Calculated properties

Calculations on ZnPt4O8 [R-3m, no. 166] with CHGNet 0.3.0 (machine-learned potential) yield a cell volume per atom of 13 Å³/atom.
With GW (G0W0@r2SCAN), we obtain for InSeCl7 [P1, no. 1] a calculated minimum direct energy gap of 5.330 eV.
With BEEF-vdW, we obtain for CoGeO3 [R32, no. 155] (ferromagnetic (10-10) sheets with alternating magnetization) a calculated E_gap of 0.2 eV.
With HSE06, we obtain for PbGe2Si5 [Pmm2, no. 25] a calculated E_gap of 0.5 eV.
Calculations on AlAu3Mg4 [R-3m, no. 166] with PBEsol yield a D(E) averaged from about 0.2 eV below to about 0.2 eV above E_F of 0.275 states/eV per atom.
With PBEsol, we obtain for Au3Nb4 [P6/mmm, no. 191] a C33 of 362.2 GPa, a C44 of 79.12 GPa, a Poisson's ratio (Hill) of 0.335, a longitudinal wave speed c_L in a polycrystal of 4.787 km s⁻¹, a transverse acoustic velocity v_T in polycrystalline form of 2.383 km s⁻¹ and a θ_D from elastic constants of 307.0 K.
With r²SCAN, we obtain for Ni2RuCdC [P4/mmm, no. 123] a calculated density of 9.487 g cm⁻³, an average nearest-neighbor distance of 2.113 Å, a cell parameter a of 3.888 Å, a c-axis length of 3.970 Å and an average distance from the Cd site to its 12 nearest neighbors of 2.769 Å.
With WC, we obtain for HgTl2PbBr4 [C2/m] (-1.5% biaxial strain in the (100) plane) a calculated minimum direct energy gap of 2.092 eV.
With MACE-MPA-0 (machine-learned potential), we obtain for TiMoMn4 [F-43m] a cell volume per atom of 13 Å³/atom.
With TM, we obtain for NpAlGa [P6/mmm] (+1.2% biaxial strain in the (0001) plane) (remark: doubtful) a magnetic moment of 0.7 μB/atom.
With r2SCAN+SOC, we obtain for CdAg4Sc5 [P4/mmm, no. 123] a cell volume per atom of 20 Å³/atom.
Calculations on Ni7Mn [I4/mmm, no. 139] with PET-OMat-S (machine-learned potential) yield a lowest optical phonon frequency at Γ (imaginary shown as negative) of 150.6 cm-1.
In the lab, BiO2 (C2/c) shows a = 12.367, b = 5.118, c = 5.567 Å (powder diffraction, on the paper's own axes). With r²SCAN, we obtain for BiO2 [C2/c] a cell parameter a of 12.42 Å, a unit-cell parameter b of 5.182 Å, a c-axis length of 5.603 Å, a calculated density of 9.328 g cm⁻³, an average nearest-neighbor distance of 2.114 Å and a conventional-cell β of 107.9 degrees.
With HSE06, we obtain for AlGaNSb [Cm, no. 8] (Cm configuration, 50% heteroatomic pairs) (remark: doubtful: it includes the strain energy of another functional's geometry) a formation energy of -0.3 eV atom⁻¹.
Calculations on Co5RuMoW [Amm2, no. 38] with HSE06 yield a D(E) averaged from about 0.4 eV below to about 0.4 eV above E_F of 0.487 states/eV per atom.
With MACE-MPA-0 (machine-learned potential), we obtain for Rh6Mo7 [R-3m, no. 166] a lowest optical phonon frequency at Γ (imaginary shown as negative) of -32.12 cm-1.
With LDA, we obtain for VRb2Cl2Br4 [I4/mmm, no. 139] (120° spiral spin structure) a D(E) averaged from about 0.4 eV below to about 0.4 eV above E_F of 0.459 states/eV per atom, a maximum site-projected spin moment of 0.898 μB and a relative energy (FM start = 0) of 15.40 meV per V atom.
Experiment gives Ar (solid, Fm-3m) an electron mass of 0.45 m_e (from Wannier series of methyl iodide impurity, impurity absorption spectra). Calculations on bcc Ar with SCAN yield an effective mass of electrons of 0.62 m_0.
Calculations on PCl5 [P21/c] with r2SCAN+D3(BJ) yield a calculated minimum direct energy gap of 2.796 eV.
Calculations on CIN [R3m, no. 160] with r2SCAN+D3(BJ)-ATM+SOC yield a hole conductivity effective mass (directional harmonic mean) of 1.563 m_0.
Calculations on SnCoAg2S4 [I-4, no. 82] (ε_biax = +1% in the (001) plane, all other strains zero) with AK13 yield a magnetic moment of 0.0 μB/atom.
Calculations on Au2SrB2 [Fddd, no. 70] with HSE06 yield a D(E) averaged from about 0.2 eV below to about 0.2 eV above E_F of 0.297 states/eV per atom.
In the lab, GeO (phase not stated) shows a formation enthalpy of -262 kJ/mol (298 K). With HSE06+D3(BJ), we obtain for GeO [Pmma, no. 51] (remark: doubtful: it includes the strain energy of another functional's geometry) a formation energy of -1.0 eV atom⁻¹.
Calculations on YSe [Fm-3m, no. 225] (constrained to the YPo lattice) with HSE06 yield a D(E) averaged from about 0.2 eV below to about 0.2 eV above E_F of 0.670 states/eV per atom and a Fermi velocity averaged over the Fermi surface of 7.040 10⁵ m/s.
Calculations on Pd12MnHf3 [P4/mmm, no. 123] with PBEsol yield a D(E) averaged from about 0.4 eV below to about 0.4 eV above E_F of 0.373 states/eV per atom, a degree of spin polarisation around E_F of 14.80 % and a maximum site-projected spin moment of 4.016 μB.
Calculations on HgAsP [R3m] with SevenNet-0 (machine-learned potential) (remark: doubtful: it relaxed to a cell whose proportions differ from the given one's by over 8%) yield a C11 of 46.81 GPa, a C12 of 25.94 GPa, a C13 of 5.95 GPa, a C33 of 11.51 GPa and a C44 of -0.61 GPa.
With PBEsol+SOC, we obtain for MoCuO4 [Cmcm, no. 63] (+2.4% [100] uniaxial strain) a magnetic moment of 0.2 μB/atom.
With rSCAN, we obtain for CuAuMn [I4mm, no. 107] a D(E) averaged from about 0.2 eV below to about 0.2 eV above E_F of 0.261 states/eV per atom, a Fermi velocity averaged over the Fermi surface of 8.828 10⁵ m/s, a degree of spin polarisation around E_F of 6.80 % and a maximum site-projected spin moment of 3.850 μB.
With vdW-DF-C09, we obtain for TiNb4Se8Te2 [P3m1, no. 156] a D(E) averaged from about 0.4 eV below to about 0.4 eV above E_F of 0.552 states/eV per atom.
Calculations on NbAg3Se2Te2 [Fmm2, no. 42] with TM (remark: doubtful) yield a hole conductivity effective mass (directional harmonic mean) of 0.551 m_0.
With SevenNet-l3i5+D3(BJ) (machine-learned potential), we obtain for GaSF [Amm2, no. 38] (remark: doubtful: it relaxed to a cell whose proportions differ from the given one's by over 8%) a formation energy of -1.4 eV atom⁻¹.
Calculations on MoF6 [P-31m, no. 162] (at a pressure of 1 GPa) with HSE06+D3 yield a calculated minimum direct energy gap of 6.057 eV.